Simulation summary

1. Te₂Se in #160, ε_biax = +2.4% in the (0001) plane, all other strains zero: HSE06+D3(BJ) calculated energy band gap 0.6 eV
2. CuAu-I-type MnPd: SOGGA DOS near EF (about ±0.4 eV) 0.557 states/eV per atom, largest on-site spin moment 3.618 Bohr magnetons [experiment: MnPd (CuAuI type, P4/mmm): ordered moment 4.4 μB (for Mn, 298 K, neutron diffraction)]
3. Be₂Cd₂ZnHgS₆ in #8: MACE-MPA-0 (machine-learned potential) atomic volume 21 Å3/atom
4. Ag₂Zn₂In₂TeSe₅ in #1: DFT (r2SCAN) calculated energy band gap 0.4 eV
5. SnCd6S3Te4 in Imm2: PET-MAD-S 1.6 (machine-learned potential) ΔEf -0.5 eV/atom
6. zinc blende cupric oxide, uniaxial strain ε = -1.2% along [110]: HISS (remark: doubtful: the cells may differ in a second way, such as a distortion that only some of them made, so their differences needn't come from the stated change) atomic volume 12 Å3/atom [experiment: unstrained CuO (C2/c): volume 10.11 Å³/atom (diffraction)]
7. Ni₄InSb in #12, same cell size and shape as Ni₄AgSb: hybrid DFT (HSE06) calculated energy band gap 0.0 eV
8. ScPS2Se2 in C2: DFT (LDA) polycrystalline transverse sound velocity 2.293 km/s, θD from elastic constants 267.6 K
9. VFe₄AlSi₂ in #166, biaxially strained by -2.25% in the (101̄0) plane: DFT (r2SCAN) strain energy 19.90 meV atom⁻¹, ⟨σ∥⟩ (tension positive) -13.80 GPa
10. ordered K₀.₅Rb₀.₅O in #44: MACE-MPA-0 (machine-learned potential) ΔEf -1.1 eV/atom
11. TaTiMo₂ in #12: DFT (r2SCAN) ΔEf -0.1 eV/atom
12. Cd₃ZnSe₃Te in #8, uniaxial strain ε = +1.5% along [100]: DFT (LDA) (remark: doubtful: the gap is so narrow that the bands may be crossed or inverted) calculated lowest direct band-gap energy E_dir 0.143 eV